First-principles data

When an In substitutional on Si in magnesium metasilicate ilmenite (1 in 8) is calculated with HSE06, the calculated largest energy gap near the Fermi level is 6.300 eV, the calculated electronic gap between occupied and empty levels is 0.000 eV, the M<sub>tot</sub> per cell is 1 μB and the maximum site-projected spin moment is 0.101 μB. As measured, undoped MgSiO3 (enstatite, Pbca) has a band gap of 8.8 eV (300 K, normal-incidence specular reflectance).
We ran r2SCAN+D3(BJ) on H substituting for O (4-fold site) in Ba2BiTaO6 in C2/m (1 in 18) and found that its calculated largest energy gap near the Fermi level is 1.735 eV and its calculated electronic gap between occupied and empty levels is 0.725 eV. When Ba2BiTaO6 (R-3) is measured, the band gap is 3.2 eV (film, 40 nm, optical absorption).